{"compound": "D03 Fe₃Ga", "space_group": "Fm3̄m, No. 225", "expt.": "a = 5.812 Å", "method": "DFT-r2SCAN", "a-axis lattice constant [Å]": 5.794, "crystallographic density D_x [g/cm^3]": 8.102, "average nearest-neighbor distance [Å]": 2.509, "min. Ga–1NN distance [Å]": 2.509, "largest Ga–ligand distance in the first coordination shell [Å]": 2.509}
{"compound": "Li4AgCl5", "space_group": "R-3m", "method": "DFT-HSE06", "bulk elastic modulus [GPa]": 34}
{"compound": "ZnPbGeO₄", "space_group": "Pmc2₁, No. 26", "method": "DFT-r2SCAN", "lowest zone-center optical phonon frequency (negative if imaginary) [cm-1]": 52.59}
{"compound": "SrAu₂AlSn", "space_group": "Imm2, No. 44", "method": "DFT-HSE06", "density of states N(E) averaged over approximately E_F ± 0.2 eV [states/eV per atom]": 0.416}
{"compound": "ScInAlN₃", "space_group": "P3̄m1, No. 164", "method": "DFT-PBEsol", "bulk elastic modulus [GPa]": 213}
{"compound": "Ti2CoAl", "space_group": "F-43m", "method": "DFT (LDA)", "enthalpy of formation [eV atom⁻¹]": -0.28}
{"compound": "W₂ZnSe₄", "space_group": "Fd3̄m, No. 227", "method": "TPSS", "density of states N(E) averaged over approximately E_F ± 0.4 eV [states/eV per atom]": 0.908}
{"compound": "RbCrF₆", "space_group": "R3̄, No. 148", "method": "mBJ", "largest local spin magnetic moment μ_spin [Bohr magnetons]": 0.818}
{"compound": "Ga₃AlBAs₅", "space_group": "R3m, No. 160", "method": "DFT (LDA)", "remark": "doubtful: the gap is so narrow that the bands may be crossed or inverted", "computed min. direct gap [eV]": 0.077}
{"compound": "SrS₂", "space_group": "I4/mcm, No. 140", "expt.": "SrS2 (C2/c): band gap = 2.47 eV (nanostructure, diffuse reflectance)", "method": "DFT-HSE06", "computed E_g [eV]": 2.38}
{"compound": "Be₃Mg₂CdSe₆", "space_group": "C2, No. 5", "method": "DFT-PBEsol", "CBM effective mass [mₑ]": 0.19}
{"compound": "YHf2TaO8", "space_group": "I-4m2", "method": "DFT (LDA)", "remark": "doubtful", "CBM effective mass [mₑ]": 1.28}